First-principles data

* orthorhombic Ca₃SbAs in No. 59: HSE06 hybrid DFT calculated minimum vertical gap between the valence and conduction bands 1.24 eV, bandgap calculated with spin–orbit coupling (SOC) 1.19 eV
* triclinic K₂(NO₂)(NO₃) in No. 1: r2SCAN+rVV10 ΔEf -1.1 eV atom⁻¹
* Sc2Ge3 in Immm, (011) surface: RPBE DFT-RPBE adsorption energy Ead of molecularly adsorbed NH₃ -0.67 eV
* triclinic Bi₃TaO₇ in No. 2: HSE06 hybrid DFT calculated minimum vertical gap between the valence and conduction bands 3.92 eV
* monoclinic ordered LiTe₀.₅S₁.₅ in No. 14, neutral S vacancy (VS): r2SCAN meta-GGA vacancy-induced change in total magnetic moment 0.00 μ_B
* CaAg2O4 in I41/a: r2SCAN+U ΔEf -1.2 eV atom⁻¹
* La2PdGa12 in P4/nbm: r2SCAN meta-GGA net magnetization 0.0 μB/atom
* (041) orthorhombic HfBi surface in No. 63: r2SCAN meta-GGA surface formation energy 0.8 J m⁻²
* tetragonal Ir₂HfIn in No. 139: r2SCAN meta-GGA ΔEf -0.8 eV atom⁻¹
* (001) monoclinic Pt₅Se₄ surface in No. 14: r2SCAN meta-GGA workfunction 5.3 eV
* cubic NdTe in No. 225: r2SCAN+rVV10 volume 32 Å³ per atom [measured: volume 30.99 Å³/atom (diffraction)]
* monoclinic Ba₁₆Cu₁₅AuO₂₄ in No. 8: r2SCANh calculated bandgap energy 3.1 eV
* (131) orthorhombic Cr₅B₆ surface in No. 65: r2SCAN meta-GGA surface formation energy 2.5 J m⁻²
* MgPdZn in Cmcm, (021) surface: r2SCAN meta-GGA surface formation energy 1.1 J m⁻²
* orthorhombic SrAl₂O₄ in No. 62: r2SCAN meta-GGA shear elastic modulus 111 GPa, elastic modulus (E) 277 GPa
* Y3Ni6Cu2 in Im-3m: r2SCAN meta-GGA ΔEf -0.3 eV atom⁻¹
* monoclinic Na₂ZnRhO₄ in No. 13: a calculation of effective masses (r2SCAN on HSE06's structure, without spin-orbit coupling) vertical energy gap from the conduction band edge to the next band up 0.12 eV, minimum splitting between the top two valence bands near the VBM 0.00 eV, mh* along the lightest direction 2.69 mₑ, splitting between the spin-up and spin-down valence band maxima 0.00 eV, VB1–VB2 splitting at the VBM 0.25 eV
* (10-12) hexagonal Y₂Pt₃Cu surface in No. 194: RPBE DFT (RPBE) adsorption energy for O* -1.90 eV, adsorption energy of CO calculated with the RPBE functional -1.36 eV, O adsorption energy minus CO adsorption energy (RPBE) -0.547 eV
* AgHg2AlS4 in I-42m, Fe on Al's site: r2SCAN, against HSE06's band edges acceptor level position above Ev 1.54 eV, depth of the defect's deepest level from the nearer band edge 0.02 eV
* monoclinic Ca₈Mg₈SiO₄(AsO₄)₇F₈ in No. 5: r2SCANh calculated density 3.73 g/cm³, signed distance to the hull of all other phases (positive above) 24 meV atom⁻¹
* β-CdP2 in P43212: r2SCAN+rVV10 calculated density 4.18 g/cm³, signed distance to the hull of all other phases (positive above) -30 meV atom⁻¹, cohesion energy 2.98 eV atom⁻¹ [measured: CdP2 (α, Pna21): density 4.18 g/cm³ (single crystal, X-ray)]
* CoNi7Si8 in P-1, (01-1) surface, no spin: GGA-PBEsol surface formation energy 2.2 J m⁻²
* (111) tetragonal HfRh₂Au surface in No. 123: r2SCAN meta-GGA r2SCAN-calculated hydrogen adsorption energy ΔE_H -1.01 eV, ΔE_CO* (r2SCAN) -2.512 eV, atomic hydrogen adsorption energy minus CO adsorption energy from the r²SCAN meta-GGA 1.50 eV
* Cu2GaBO4 in I-4: HSE06 hybrid DFT calculated bandgap energy 1.6 eV